Calculated properties

bcc Fe, substitutional Pt impurity, on 1 of 32 sublattice sites by DFT (r2SCAN) => density of states within about 0.4 eV of the Fermi level 0.643 states/eV per atom, spin polarisation near the Fermi level -56.17 %, net spin moment of the cell 82.56 μB, largest spin moment on one atom 2.826 μB
TaSnS3Se (#6), Sn-site Sb, on 1 of 4 sublattice sites by PET-OMAD-S (machine-learned potential) (remark: doubtful: it includes the strain energy of another functional's geometry) => substitution energy 0.41 eV
HfMoN2 (#174) by PET-OMat-S (machine-learned potential) => bulk modulus 274 GPa
2H-PbI2 by r2SCAN+D3(BJ) => mean electron mass 0.35 electron masses
NiAs-type PtSn (#194), (11-20) face, 4.1 Å thin film by DFT (PBEsol) => density of states within about 0.2 eV of the Fermi level 0.545 states/eV per atom
InSbSeTe2 (#160) by HSE06@PBE (remark: doubtful: the step to a band edge, which was taken from another method's bands, may not hold here) => theoretical smallest direct gap 0.293 eV
NbN, slab model of the (11-20) surface, t ≈ 9 Å, outermost Nb atoms replaced with Ga by DFT (PBE) => work function 4.51 eV
NaCl-type CdS by DFT (PBEsol) => energy of formation -0.56 eV per atom [experiment: CdS (wurtzite, P63mc): formation enthalpy -144.3 kJ/mol (298 K)]
BSbO4 (I-4), neutral B vacancy, 24-atom cell by DFT (PBEsol) (remark: doubtful: two programs disagree under PBEsol) => net spin moment of the cell 3 μB, largest spin moment on one atom 0.465 μB
ordered Ga0.4Al0.6As (#8), Ga-site Si (site 2 of 2), on 1 of 6 sublattice sites by DFT (PBEsol) (remark: doubtful) => substitution energy 1.36 eV
CdZnSe2 (R3m), (11-20) surface, 10.3 Å film by DFT (r2SCAN) => theoretical smallest direct gap 1.905 eV [experiment: bulk CdZnSe2 (alloy, F-43m): band gap 2.1 eV (experimental value quoted from Adachi's 2009 compilation)]
fluorite-type NbH2, neutral vacancy on the Nb sublattice, 24-atom simulation cell, Nb-rich chemical potentials by SevenNet-0 (machine-learned potential) => defect formation energy 1.33 eV
ordered Hf0.25Ti0.75N (#12), (010) face, 7.6 Å thin film by DFT (PBEsol) => surface energy 3.03 J/m²
MgTaN2, (110) film, about 9 Å thick ({100} on the underlying cubic axes) by DFT (PBEsol) => density of states within about 0.2 eV of the Fermi level 0.172 states/eV per atom
griceite (LiF), Li-site Na, on 1 of 16 sublattice sites by MACE-MPA-0 (machine-learned potential) => substitution energy 0.86 eV
ordered Sc0.5In0.5N (#123), neutral N-on-In antisite defect, supercell size: 32 atoms by DFT (PBEsol) => mean outward shift of the defect site's first shell of neighbours -0.007 Å, largest shift of a host atom 0.466 Å
PtCuAl4 (R-3m) by optB88-vdW => density of states within about 0.2 eV of the Fermi level 0.347 states/eV per atom
ordered WS1.5Se0.5 (#8), atomically thin sheet, 2-layer stack by PET-OMAD-S+D3(BJ) (machine-learned potential) => cleavage energy 0.95 J/m²
Cd2ZnS2Se (Imm2), (100) surface, 4.1 Å film by PET-OMat-S+D3(BJ) (machine-learned potential) => surface energy 0.46 J/m²
CaCN2 (#166), (11-20) face, 3.7 Å thin film by DFT (LDA) (remark: doubtful: it includes the strain energy of another functional's geometry) => surface energy 0.70 J/m²
ordered Sn0.5Ge0.5Sb (#160), (11-20) face, 9.7 Å thin film by DFT (PBEsol) => theoretical band gap 0.00 eV
V2MnCo (#123), (110) face, 4.0 Å thin film by DFT (r2SCAN) (remark: doubtful) => net moment 0.00 μB per atom
ZnHfO3 (#161) by HSE06@PBE => theoretical smallest direct gap 5.440 eV
PtPdTe4 (#14) by DFT (PBEsol) => lowest optical phonon at the zone centre (negative if imaginary) 45.92 cm⁻¹